Calculated properties

We ran PET-OMat-S (machine-learned potential) on orthorhombic TaRh2Ni (space group Amm2, no. 38) and found that its shear modulus (Hill average) is 102.5 GPa, its Young's modulus (Hill average) is 269.1 GPa, its Poisson's ratio (Hill average) is 0.313, its longitudinal speed of sound in a polycrystal is 5.341 km/s, its transverse speed of sound in a polycrystal is 2.788 km/s and its elastic Debye temperature is 385.1 K.
We ran PET-OMat-S (machine-learned potential) on Zr2Co2Pd (space group Immm) and found that its volume is 16 Å³ per atom.
When monoclinic Pb3Se2I2 (space group C2/m, no. 12) is calculated with DFT-PBEsol, the volume is 35 Å³ per atom.
We ran PET-OMat-S (machine-learned potential) on Li3AgH4Se2S2 (space group P2) (2 + 2 superlattice) (remark: doubtful: the cell is unstable against strain in DFT) and found that its shear modulus (Hill average) is 5.41 GPa, its Young's modulus (Hill average) is 14.89 GPa, its Poisson's ratio (Hill average) is 0.377, its longitudinal speed of sound in a polycrystal is 3.155 km/s, its transverse speed of sound in a polycrystal is 1.403 km/s and its elastic Debye temperature is 180.3 K.
We ran DFT-PBEsol on monoclinic Sc4Mn2Fe2Si3Ge (space group Pm, no. 6) (4/4 superlattice) and found that its net moment is 0.4 μB per atom.
We ran DFT-PBEsol on CsCl-type PdAl and found that its bulk modulus is 171 GPa.
When orthorhombic HfPdSi (space group Pnma, no. 62) is calculated with TPSS (remark: doubtful: it includes the strain energy of another functional's geometry), the energy of formation is -1.0 eV per atom.
When rhombohedral V3Mo3Si2 (space group R-3, no. 148) (2/2 superlattice) is calculated with DFT-PBEsol, the elastic Debye temperature is 589.9 K.
When trigonal HfZrNi2Au2Al2 (space group P3m1, no. 156) (3/3 superlattice) is calculated with PET-OMat-S (machine-learned potential), the energy of formation is -0.6 eV per atom.
When tetragonal TaNbV2Cr2 (space group P-4m2, no. 115) (2/2 superlattice) is calculated with DFT-r2SCAN, the energy of formation is 0.0 eV per atom.
When trigonal HfVTe4 (space group P-3m1, no. 164) (1/1 superlattice) is calculated with r2SCAN+D3(BJ), the density of states within about 0.4 eV of the Fermi level is 0.507 states/eV per atom, the spin polarisation near the Fermi level is 55.09 %, the elastic constant C11 is 53.68 GPa, the elastic constant C12 is 48.13 GPa, the elastic constant C13 is 14.42 GPa and the elastic constant C33 is 32.99 GPa.
When a two-dimensional crystal of CaMgSbI (bilayer, parallel stacking, I over Sb) is calculated with DFT-r2SCAN, the ionization potential is 5.4 eV.
When monoclinic LaTaO4 (space group P2/c, no. 13) is calculated with DFT-PBEsol, the volume is 14 Å³ per atom. When LaTaO4 (Cmc21) is measured, the volume is 13.70 Å³/atom (diffraction).
We ran TM on orthorhombic Ca4Pt4ZnCd (space group Pmmm, no. 47) (1/1 superlattice) and found that its density of states within about 0.4 eV of the Fermi level is 0.394 states/eV per atom.
We ran TPSS on VFeNi2 (space group P4/mmm) (remark: doubtful) and found that its density of states within about 0.4 eV of the Fermi level is 0.703 states/eV per atom, its spin polarisation near the Fermi level is -81.25 % and its largest spin moment on one atom is 2.014 μB.
We ran PET-MAD-S 1.6 (machine-learned potential) on CsRbCu2SSe (space group Amm2) (1 + 1 superlattice) and found that its shear modulus (Hill average) is 7.68 GPa, its Young's modulus (Hill average) is 19.96 GPa, its highest zone-centre vibration of the computed cell is 404.0 cm⁻¹, its Poisson's ratio (Hill average) is 0.300, its longitudinal speed of sound in a polycrystal is 2.676 km/s and its transverse speed of sound in a polycrystal is 1.431 km/s.
When MoW3 (space group Immm) is calculated with MS0 (remark: doubtful: it includes the strain energy of another functional's geometry), the energy of formation is 0.0 eV per atom.
When rhombohedral La4Zn2Al (space group R-3m, no. 166) is calculated with r2SCAN+SOC, the density of states within about 0.4 eV of the Fermi level is 1.008 states/eV per atom.
We ran PET-MAD-S 1.6 (machine-learned potential) on tetragonal NbW2Al (space group P4/mmm, no. 123) and found that its shear modulus (Hill average) is 85.18 GPa, its Young's modulus (Hill average) is 226.4 GPa, its elastic constant C11 is 380.6 GPa, its elastic constant C12 is 140.7 GPa, its elastic constant C13 is 157.1 GPa and its elastic constant C33 is 317.1 GPa.
We ran PET-OMat-S (machine-learned potential) on Sn3Ge3S2Se2Te2 (space group Pmm2) (1 + 1 superlattice) and found that its volume is 27 Å³ per atom.
We ran WC on Nb6InSn (space group Pm-3) (1 + 1 superlattice) and found that its theoretical band gap is 0.0 eV.
When CsRbCaMgSb2 (space group Pm) (2 + 2 superlattice) is calculated with DFT-PBEsol, the volume is 37 Å³ per atom.
When monoclinic BeHgSiGeAs4 (space group P2, no. 3) (2/2 superlattice) is calculated with MACE-MPA-0 (machine-learned potential), the shear modulus (Hill average) is 27.16 GPa, the Young's modulus (Hill average) is 71.69 GPa, the Poisson's ratio (Hill average) is 0.320, the longitudinal speed of sound in a polycrystal is 4.286 km/s, the transverse speed of sound in a polycrystal is 2.206 km/s and the elastic Debye temperature is 259.8 K.
When a two-dimensional crystal of WSTe is calculated with DFT-r2SCAN (remark: doubtful), the electron affinity is 3.1 eV.